First-principles data

zinc-blende ZnTe
functional: GGA-PBEsol
remark: without LO-TO splitting
highest phonon wavenumber at q = 0 (without LO–TO splitting): 182 cm⁻¹
measured: highest zone-centre phonon 177 cm⁻¹ (zinc blende, single crystal, 300 K, off-resonance Raman)

potassium platinum carbide (K₂PtC₂) (P-3m1, trigonal), (11-20) biaxial strain, ε = +3%
functional: GGA-PBEsol
remark: without LO-TO splitting
highest phonon wavenumber at q = 0 (without LO–TO splitting): 1721 cm⁻¹
measured: unstrained K2PtC2 (P-3m1): highest zone-centre phonon 1840 cm⁻¹ (powder, Raman)